| Crystal | Space group | Case | Theory | Remark | Result | experiment |
|---|---|---|---|---|---|---|
| K2Ti(BO3)2 | R-3m | - | HSE06 | - | computed E_g^dir 3.61 eV | - |
| CaSbIO7 | Imma | - | r2SCAN+rVV10 | - | crystal density 4.83 g/cm3; signed distance to the hull of all other phases (positive above) 92 meV atom⁻¹; energy of cohesion 4.04 eV atom⁻¹ | - |
| yttrium oxychloride | R-3m | - | HSE06 | - | computed E_g^dir 6.30 eV | - |
| BaHAt | P-6m2 | - | r2SCAN+rVV10 | - | crystal density 6.28 g/cm3; signed distance to the hull of all other phases (positive above) 47 meV atom⁻¹ | - |
| Ba2PtTiO6 | Fm-3m | - | HSE06 | - | computed band gap E_g 2.48 eV | - |
| Ca2Pd2In | C2/c | - | r2SCAN | - | crystal density 5.89 g/cm3; signed distance to the hull of all other phases (positive above) -35 meV atom⁻¹; DOS at the Fermi level 0.28 per eV per atom | - |
| Cs4Na3Ac7O14 | R-3m | - | r2SCAN | - | crystal density 6.98 g/cm3; signed distance to the hull of all other phases (positive above) 34 meV atom⁻¹; energy of cohesion 5.24 eV atom⁻¹ | - |
| TlCuSnS3 | Cmcm | - | r2SCAN | - | net magnetization 0.00 μB per atom | - |
| RhPtP | F-43m | - | PBEsol | - | average volume per atom 14.4 A^3/atom | - |
| Ge4Te3I2 | Cm | - | r2SCAN+rVV10 | - | electron effective mass for density of states calculations 1.13 m0; m*_e along the lightest axis 0.23 m0; effective electron mass m_n* in the direction of largest mass 5.15 m0; CB to CB+1 separation ΔE at the CBM k-point 0.09 eV; density of states effective mass of holes m_dh 0.51 m0; hole effective mass in the lightest direction 0.13 m0 | - |
| RbLaMo2O8 | P4/nnc | - | r2SCAN | - | computed band gap E_g 4.25 eV | - |
| ZnTlSb | P2_1/c | temperature: 300 | Boltzmann equation in PET-MAD, on a structure that the potential relaxed and DFT didn't | - | directionally averaged lattice contribution to the thermal conductivity at 300 K (MLFF + BTE) 0.65 W/(m·K); lattice thermal conductivity (LTC) along the highest-LTC direction, MLFF-based BTE, 300 K 0.74 W/(m·K); smallest eigenvalue of κ_lat (ML potential, phonon BTE, T = 300 K) 0.60 W/(m·K); κ_ph anisotropy ratio (max/min, 300 K, MLFF + BTE) 1.24; direction-averaged LTC in the isotopically pure limit at 300 K (MLP-based phonon BTE) 0.65 W/(m·K); average phonon linewidth as a percentage of frequency at 300 K from a BTE calculation with a machine learning potential (MLP) 6.9 % | - |
| Ti3Mo3Al2 | R32 | - | r2SCAN+rVV10 | - | maximum local moment m_max 0.15 Bohr magnetons; μ_0M 0.05 T; modulus of the electron spin polarization P(E_F) 14 %; energy gain of the FM state over the most stable alternative spin configuration 7 meV per magnetic atom | - |
| YAsTe | P4/nmm | - | r2SCAN+rVV10 | - | average volume per atom 24.9 A^3/atom | - |
| plutonium trichloride | P6_3/m | - | r2SCAN | - | average volume per atom 25.5 A^3/atom | volume 24.99 Å³/atom (diffraction) |
| RbK2Hg3 | Cmcm | - | r2SCAN+rVV10, for the best-conducting or the mean polarisation | - | lowest plasmon energy for the electric field along the most conductive direction or averaged over directions 2.60 eV | - |
| K2Pb2O3 | R32 | - | HSE06 | - | net magnetization 0.00 μB per atom | - |
| TlLaSe2 | Fd-3m | - | r2SCAN+rVV10 | - | net magnetization 0.00 μB per atom | - |
| Dy3Pt4Ga4 | Immm | - | r2SCAN | 4f levels left out | computed band gap E_g 0.00 eV | - |
| La2RuI | P63/mmc | - | r2SCAN+rVV10 | - | average volume per atom 30.9 A^3/atom | - |
| LiIrSe2 | P-3m1 | - | r2SCAN | - | average volume per atom 18.1 A^3/atom | - |
| ilmenite silver antimonate | - | - | r2SCAN | - | crystal density 6.67 g/cm3; signed distance to the hull of all other phases (positive above) 19 meV atom⁻¹; energy of cohesion 3.92 eV atom⁻¹ | - |
| Au3PbBi2 | P-6m2 | - | r2SCAN with spin-orbit coupling | - | r2SCAN average energy separation of spin-split bands at the Fermi level 137 meV | - |
| RbB5C | Pmc21 | - | r2SCAN, of the electrons alone, at long wavelengths | - | optical refractive index 2.437; birefringence Δn 0.032 | - |